NH4CoPO4·H2O (Pmn21): theory against experiment

Density: calculated: r²SCAN+U+rVV10 2.72 g/cm³ | measured: 2.66 g/cm³ (orthorhombic)
Volume: calculated: r²SCAN+U+rVV10 8.28 Å³/atom | measured: 8.44 Å³/atom (293 K, diffraction)